According to DFT (r2SCAN), Zn3TeS2 (space group Imm2, #44) has a bulk modulus of 66 GPa.
At the DFT (r2SCAN) level, La5Pt2O12 (space group C2/m, #12) (remark: the magnetic order is undecided) shows a magnetic moment of 0.05 μB/atom.
In experiments on LiGaS2 (Pna21), the band gap is 4.15 eV. According to DD-r2SCANH with spin-orbit coupling, β-NaFeO2-type lithium gallium sulfide has a calculated band gap of 5.04 eV.
According to r2SCAN+rVV10, LuYO2(O2) (space group P3m1) has a formation energy of -3.14 eV/atom.
Experiment gives TiSi2 (Fddd) a shear modulus of 116.9 GPa (single crystal, Hill average of Nakamura's measured elastic constants) and a Young's modulus of 260 GPa. At the DFT (r2SCAN) level, C54 titanium disilicide shows a shear modulus of 122 GPa and a Young's modulus of 288 GPa.
At the Meep, on r2SCAN+rVV10 level, Sc2Mg3 (space group I4/mmm, #139) shows a wire-grid extinction ratio at 248 nm of 21.7 dB and a wire-grid transmittance at 248 nm of 47 %.
At the DFT (r2SCAN) level, InAl3P4 (space group P-43m) shows a formation energy of -0.64 eV/atom.
At the DFT (r2SCAN) level, the Zr5Sn3B (21-30) surface (space group P63/mcm, #193) shows a surface energy of 1.56 J/m2.